formula; space group; system; theory; result; expt.
In3Al2PAs4; R3m; -; r2SCAN; "cell parameter a 4.166 Å; c-axis lattice parameter 51.15 Å; density 4.725 g/cm^3; mean nearest-neighbour distance 2.519 Å"; -
orthorhombic Cu2GeSe3; Imm2; -0.5% biaxial strain in the (010) plane; r2SCAN; "cell parameter a 3.967 Å; b-axis lattice constant 11.77 Å; c-axis lattice parameter 5.510 Å; density 5.638 g/cm^3; mean nearest-neighbour distance 2.382 Å; minimum distance from Se to its nearest neighbors 2.374 Å"; "Cu2GeSe3 (Imm2): a = 3.954, b = 11.863 Å (powder XRD, on the paper's own axes); unstrained Cu2GeSe3 (Imm2): density 5.57 g/cm³"
wurtzite AlP; P63mc; -; r2SCAN; "cell parameter a 3.862 Å; c-axis lattice parameter 6.346 Å; density 2.348 g/cm^3; mean nearest-neighbour distance 2.367 Å; minimum distance from P to its nearest neighbors 2.367 Å; maximum first-shell P–neighbour separation r_max 2.377 Å"; AlP (cubic, F-43m): density 2.4 g/cm³ (300 K)
In4SSe; C2/m; -; r2SCAN; "cell parameter a 13.10 Å; b-axis lattice constant 4.083 Å; c-axis lattice parameter 7.069 Å; density 5.947 g/cm^3; mean nearest-neighbour distance 2.863 Å; conventional unit cell angle β 122.6 °"; -
InGa3Al2N6; P3m1; -; r2SCAN; "cell parameter a 3.209 Å; c-axis lattice parameter 15.75 Å; density 5.459 g/cm^3; mean nearest-neighbour distance 1.933 Å"; -
Cd3Hg2STe4; R3m; -; r2SCAN; "cell parameter a 4.550 Å; c-axis lattice parameter 55.68 Å; density 6.393 g/cm^3; mean nearest-neighbour distance 2.755 Å"; -
ScHf4Ti; Amm2; -1.2% biaxial strain in the (100) plane; r2SCAN; "cell parameter a 5.010 Å; b-axis lattice constant 9.410 Å; c-axis lattice parameter 5.435 Å; density 10.46 g/cm^3; mean nearest-neighbour distance 3.069 Å; minimum distance from Hf to its nearest neighbors 3.054 Å"; -
CdHg5S2Se4; P1; (001)-plane biaxial strain: -0.5%; r2SCAN; "cell parameter a 7.412 Å; b-axis lattice constant 7.417 Å; c-axis lattice parameter 7.481 Å; density 7.369 g/cm^3; mean nearest-neighbour distance 2.595 Å; minimum distance from Se to its nearest neighbors 2.658 Å"; -
Na2AuBi; Cmcm; -; PBEsol; "cell parameter a 9.459 Å; b-axis lattice constant 7.600 Å; c-axis lattice parameter 5.814 Å; density 7.182 g/cm^3; mean nearest-neighbour distance 2.979 Å"; a = 9.447 Å (single crystal, single-crystal X-ray diffraction, on the paper's own axes)
InAlAsSb; P3m1; -; r2SCAN; "cell parameter a 4.331 Å; c-axis lattice parameter 7.114 Å; density 4.864 g/cm^3; mean nearest-neighbour distance 2.564 Å"; -
Ca2ThS4; Cmmm; under uniaxial strain of -3% in the [001] direction; r2SCAN; "cell parameter a 8.112 Å; b-axis lattice constant 11.66 Å; c-axis lattice parameter 4.016 Å; density 3.851 g/cm^3; mean nearest-neighbour distance 2.799 Å; minimum distance from Th to its nearest neighbors 2.768 Å"; -
HgCN2; P2_1/c; under uniaxial strain of -1.2% in the [001] direction; r²SCAN+rVV10; "cell parameter a 5.480 Å; b-axis lattice constant 7.010 Å; c-axis lattice parameter 6.642 Å; density 6.694 g/cm^3; mean nearest-neighbour distance 1.435 Å; minimum distance from N to its nearest neighbors 1.187 Å"; HgCN2 (P21/c): a = 5.552 Å (diffraction by Liu et al., on the paper's own axes)
CaAuInGa; C2/m; -; r2SCAN; "cell parameter a 10.54 Å; b-axis lattice constant 4.526 Å; c-axis lattice parameter 7.246 Å; density 8.110 g/cm^3; mean nearest-neighbour distance 2.815 Å; conventional unit cell angle β 92.36 °"; -
monoclinic As2Se3; -; -; r²SCAN+D3(BJ); "cell parameter a 4.340 Å; b-axis lattice constant 9.997 Å; c-axis lattice parameter 12.79 Å; density 4.907 g/cm^3; mean nearest-neighbour distance 2.406 Å; conventional unit cell angle β 109.3 °"; a = 4.284 Å (X-ray diffraction, on the paper's own axes), density 4.85 g/cm³ (monoclinic, single crystal, 293 K)
Ti2CoAl3; R-3m; -; r2SCAN; "cell parameter a 5.067 Å; c-axis lattice parameter 11.81 Å; density 4.468 g/cm^3; mean nearest-neighbour distance 2.583 Å; minimum distance from Co to its nearest neighbors 2.453 Å; maximum first-shell Co–neighbour separation r_max 2.453 Å"; -
Al4P3As; P-4m2; (001)-plane biaxial strain: +2%; r2SCAN; "cell parameter a 3.984 Å; c-axis lattice parameter 10.82 Å; density 2.667 g/cm^3; mean nearest-neighbour distance 2.401 Å; minimum distance from P to its nearest neighbors 2.393 Å; maximum first-shell P–neighbour separation r_max 2.395 Å"; -
MgSbO2F; P2_1/m; -; r²SCAN+rVV10; "cell parameter a 4.684 Å; b-axis lattice constant 3.888 Å; c-axis lattice parameter 7.191 Å; density 5.000 g/cm^3; mean nearest-neighbour distance 1.963 Å; conventional unit cell angle β 91.62 °"; -
Sc3Se2S; Immm; +1% uniaxial strain along [001]; r2SCAN; "cell parameter a 3.785 Å; b-axis lattice constant 5.334 Å; c-axis lattice parameter 11.65 Å; density 4.588 g/cm^3; mean nearest-neighbour distance 2.608 Å; minimum distance from Se to its nearest neighbors 2.685 Å"; -
Rb2CaMgF6; Fm-3m; at 4.5 GPa; HSE06; "cell parameter a 8.354 Å; density 3.980 g/cm^3; mean nearest-neighbour distance 2.192 Å; minimum distance from Mg to its nearest neighbors 1.972 Å; maximum first-shell Mg–neighbour separation r_max 1.972 Å; relative change in volume ΔV/V0 -6.229 %"; -
BaSrMgMoO6; F-43m; at 15 GPa; r2SCAN; "cell parameter a 7.771 Å; density 6.244 g/cm^3; mean nearest-neighbour distance 2.073 Å; minimum distance from Mo to its nearest neighbors 1.891 Å; maximum first-shell Mo–neighbour separation r_max 1.891 Å; relative change in volume ΔV/V0 -8.411 %"; -
MgYIr2Ga2; P-3m1; -; r2SCAN; "cell parameter a 4.316 Å; c-axis lattice parameter 6.548 Å; density 10.02 g/cm^3; mean nearest-neighbour distance 2.646 Å"; -
Cu2B2SSe3; C2; -; r2SCAN; "cell parameter a 10.74 Å; b-axis lattice constant 5.262 Å; c-axis lattice parameter 5.165 Å; density 5.373 g/cm^3; mean nearest-neighbour distance 2.078 Å; conventional unit cell angle β 117.8 °"; -
Mg3S2Se; R3m; -; r2SCAN; "cell parameter a 4.082 Å; c-axis lattice parameter 29.75 Å; density 2.507 g/cm^3; mean nearest-neighbour distance 2.470 Å"; -
SrCaPt3Zn; R3m; -; r2SCAN; "cell parameter a 5.624 Å; c-axis lattice parameter 12.56 Å; density 11.27 g/cm^3; mean nearest-neighbour distance 2.789 Å; minimum distance from Pt to its nearest neighbors 2.646 Å; maximum first-shell Pt–neighbour separation r_max 3.236 Å"; -
InAl4N5; R3m; -; r2SCAN; "cell parameter a 3.170 Å; c-axis lattice parameter 39.28 Å; density 4.268 g/cm^3; mean nearest-neighbour distance 1.903 Å"; -
Cu2Ga2Se3S; C2; 2 GPa; HSE06; "cell parameter a 12.15 Å; b-axis lattice constant 5.538 Å; c-axis lattice parameter 5.513 Å; density 5.360 g/cm^3; mean nearest-neighbour distance 2.331 Å; minimum distance from S to its nearest neighbors 2.281 Å"; -
CaCu5-type SrPt5; -; -; r2SCAN; "cell parameter a 5.449 Å; c-axis lattice parameter 4.359 Å; density 15.75 g/cm^3; mean nearest-neighbour distance 2.764 Å; minimum distance from Sr to its nearest neighbors 3.146 Å; maximum first-shell Sr–neighbour separation r_max 3.489 Å"; a = 5.39, c = 4.37 Å (quoted from Pearson's handbooks), density 16.14 g/cm³ (Cu5Ca type)
Li2LaAlO4; I-42m; -; r2SCAN; "cell parameter a 5.196 Å; c-axis lattice parameter 6.659 Å; density 4.503 g/cm^3; mean nearest-neighbour distance 1.909 Å; minimum distance from La to its nearest neighbors 2.430 Å; maximum first-shell La–neighbour separation r_max 2.746 Å"; -
ScCu2GaO4; P-3m1; (0001)-plane biaxial strain: +0.75%; r2SCAN; "cell parameter a 3.123 Å; c-axis lattice parameter 11.41 Å; density 5.271 g/cm^3; mean nearest-neighbour distance 1.895 Å; minimum distance from O to its nearest neighbors 1.832 Å; maximum first-shell O–neighbour separation r_max 2.042 Å"; -
SrCaCu2Ga2; P-3m1; -; r2SCAN; "cell parameter a 4.317 Å; c-axis lattice parameter 8.191 Å; density 4.951 g/cm^3; mean nearest-neighbour distance 2.737 Å"; -
NbRuSi; P-6m2; -; r2SCAN; "cell parameter a 4.192 Å; c-axis lattice parameter 2.912 Å; density 8.322 g/cm^3; mean nearest-neighbour distance 2.555 Å; minimum distance from Ru to its nearest neighbors 2.420 Å; maximum first-shell Ru–neighbour separation r_max 2.420 Å"; -
BaMg2Si2; I4/mmm; -; r2SCAN; "cell parameter a 4.654 Å; c-axis lattice parameter 11.01 Å; density 3.372 g/cm^3; mean nearest-neighbour distance 2.802 Å"; a = 4.65, c = 11.09 Å (diffraction)